Calculated properties

When PtTiSi (Pnma) is calculated with PBE, the cell length a is 6.368 angstrom, the unit cell dimension b is 3.817 angstrom, the c-axis lattice parameter is 7.396 angstrom, the density is 10.01 g/cm³, the mean distance to the closest neighbouring atom is 2.483 angstrom and the separation of the closest pair of atoms is 2.402 angstrom. In the lab, it shows a = 6.336, b = 3.802, c = 7.337 Å (powder XRD, on the paper's own axes).
We ran PBE+D3(BJ) on a sheet of As2Se3 (C2/m) (1 layer) and found that its ionization energy is 5.11 eV.
When Hf2SnS2Se4 (Cm) is calculated with SevenNet-l3i5+D3(BJ) (machine-learned potential), the V/N is 23.9 Å³ per atom.
We ran PBE on the (11-20) surface of ordered W0.25Mo0.75N (P-6m2) (5.7 Å thick film) (remark: doubtful: it includes the strain energy of another functional's geometry) and found that its γ_surf is 2.32 J m⁻².
We ran PET-OMat-S (machine-learned potential) on W4Ta2C5N (Cm) and found that its isotropic shear modulus μ (Hill approximation) is 231.9 GPa, its Hill-averaged Young's modulus is 570.2 GPa, its maximum phonon frequency at Γ (simulation cell) is 664.6 cm-1, its excess enthalpy over a mechanical mixture of Amm2 TaW2N3 and Amm2 TaW2C3 is -27.09 meV/atom, its Hill-averaged Poisson ratio is 0.229 and its longitudinal sound speed in the polycrystalline material is 6.641 km s⁻¹.
When a neutral Ga-on-N antisite (site 1 of 3) in GaAl5N6 (P31m) (36-atom cell) is calculated with PBE, the average displacement of first-nearest-neighbor atoms away from the defect site is 0.347 angstrom and the max. displacement of host atoms is 0.565 angstrom.
When ordered Ga0.5In0.5As0.5Sb0.5 (P3m1) is calculated with LDA, the cell length a is 4.264 angstrom and the c-axis lattice parameter is 7.028 angstrom.
We ran PBEsol on Si3C (P3m1) and found that its density of states within about 0.2 eV of the Fermi energy is 0.226 states/eV per atom and its Fermi-surface average of vF is 5.064 10⁵ m/s.
When the (110) surface of zinc-blende ZnS (F-43m) (15.1 Å film) is calculated with PBEsol, the electron affinity is 3.74 eV. Experiment gives it an electron affinity of 3.8 eV ((110) face, photoemission ionisation energy minus band gap).
When the (110) surface of chalcopyrite copper thiogallate (9.4 Å thick film) is calculated with r2SCAN (remark: doubtful), the separation of the closest pair of atoms is 2.168 angstrom.
When CuAl (P-6m2) is calculated with LDA, the density of states within about 0.2 eV of the Fermi energy is 0.234 states/eV per atom and the Fermi-surface average of vF is 8.657 10⁵ m/s.
We ran HSE06@PBE on sodium indate (NaInO2) (R-3m) and found that its computed smallest direct gap is 3.341 eV. In the lab, NaInO2 (R-3m) shows a band gap of 3.85 eV (powder, diffuse reflectance).